First-principles data

crystal & symmetry & case & theory & remark & highest-frequency Γ mode without LO–TO splitting [cm⁻¹] & experiment \\
\hline
L10 FePt & - & - & AM05 & without LO-TO splitting & 241 & - \\
BaO & P6$_{3}$mc & - & LDA & without LO-TO splitting & 388 & BaO (Fm-3m): highest zone-centre phonon 146 cm⁻¹ (infrared TO mode) \\
Nb2MoPd & P4/mmm & - & PBEsol & without LO-TO splitting & 244 & - \\
Pt3Cd & Pm-3m & - & MACE-MPA-0 (machine-learned potential) & without LO-TO splitting & 172 & - \\
Al4Nb7Mo & I4/mmm & - & HSE06 & without LO-TO splitting & 330 & - \\
CuZnAs & P6$_{3}$mc & - & PET-MAD-S 1.6 (machine-learned potential) & without LO-TO splitting & 235 & - \\
NiAs-type NbS & - & - & optB88-vdW & without LO-TO splitting & 373 & - \\
Co$_{3}$NiFe$_{4}$ & Im$\bar{3}$m & - & PBEsol & without LO-TO splitting & 313 & - \\
AgCu$_{2}$Br$_{4}$ & I$\bar{4}$ & lattice fixed to that of AgCu$_{2}$I$_{4}$ & PBEsol & without LO-TO splitting & 173 & - \\
AuSnBi & P3m1 & - & PBEsol & without LO-TO splitting & 133 & - \\
D019 Fe$_{3}$Ga & - & ε_[0001] = +0.8%, uniaxial & r2SCAN & without LO-TO splitting & 300 & - \\
CoNi$_{2}$Cu & P4/mmm & lattice fixed to that of CoPt$_{2}$Cu & HSE12s & doubtful: the run may have ended in a false, metastable or unconverged electronic or spin state; without LO-TO splitting & 214 & - \\